Simulation summary

Crystal	Symmetry	Case	Method	Remark	Result	lab value
L10 ZnPd	No. 123	uniaxial strain ε = -0.8% along [001]	rVV10	-	DOS within ~0.2 eV of E_F 0.228 states/eV per atom; mean carrier speed at the Fermi energy 10.85 10⁵ m/s; E(ε) − E(0) 0.178 meV atom⁻¹; uniaxial normal stress (compression negative) -0.515 GPa	-
stannite SnMnCu2S4	-	-	PBE	-	DOS within ~0.2 eV of E_F 0.116 states/eV per atom; spin polarization ratio near the Fermi energy 18.31 %; maximum local spin moment 4.115 μ_B	ordered moment 4.28 μB (single crystal, for Mn, 2 K, single-crystal neutron diffraction)
cubic Sc3BPb	No. 221	-	PBE	-	DOS within ~0.2 eV of E_F 0.275 states/eV per atom; G_VRH 66.05 GPa; polycrystalline Young's modulus (Hill) 155.1 GPa; second-order elastic constant C11 184.2 GPa; second-order elastic constant C12 26.75 GPa; second-order elastic constant C44 58.74 GPa	-
ScGa2P2As	P-6m2	on the lattice of ScIn2P2As	PBE+D3(BJ)	-	DOS within ~0.2 eV of E_F 0.205 states/eV per atom	-
B1 VC	-	+2% (001) biaxial strain	LDA	-	DOS within ~0.2 eV of E_F 0.559 states/eV per atom; mean carrier speed at the Fermi energy 4.699 10⁵ m/s; E(ε) − E(0) 15.28 meV atom⁻¹; mean in-plane stress (negative in compression) 14.63 GPa	-
monoclinic Mo3HfN4	No. 12	uniaxial strain ε = +3.6% along [100]	PBEsol	-	DOS within ~0.2 eV of E_F 0.422 states/eV per atom; E(ε) − E(0) 24.53 meV atom⁻¹; uniaxial normal stress (compression negative) 20.73 GPa	-
rutile NbO2	No. 136	-	r2SCAN	-	DOS within ~0.2 eV of E_F 0.453 states/eV per atom	-
B20 MnGe	-	-0.75% (001) biaxial strain	PBEsol	doubtful	DOS within ~0.2 eV of E_F 0.714 states/eV per atom	-
fcc Ni	-	-	r2SCAN	-	DOS within ~0.2 eV of E_F 1.431 states/eV per atom; mean carrier speed at the Fermi energy 3.194 10⁵ m/s; spin polarization ratio near the Fermi energy -80.20 %; maximum local spin moment 0.774 μ_B	ordered moment 0.6 μB (fcc, for Ni, 0 K, neutron diffraction)
trigonal ZnCu2SiSe4	No. 164	-	PBE+D3(BJ)	doubtful	DOS within ~0.2 eV of E_F 0.446 states/eV per atom	-
tetragonal Ti2HfN3	No. 139	+1.5% (001) biaxial strain	PBE	-	DOS within ~0.2 eV of E_F 0.399 states/eV per atom; E(ε) − E(0) 8.788 meV atom⁻¹; mean in-plane stress (negative in compression) 8.805 GPa	-
trigonal MoGeC2	No. 156	uniaxial strain ε = +4.5% along [0001]	PBEsol	-	DOS within ~0.2 eV of E_F 0.426 states/eV per atom; E(ε) − E(0) 25.33 meV atom⁻¹; uniaxial normal stress (compression negative) 14.80 GPa	-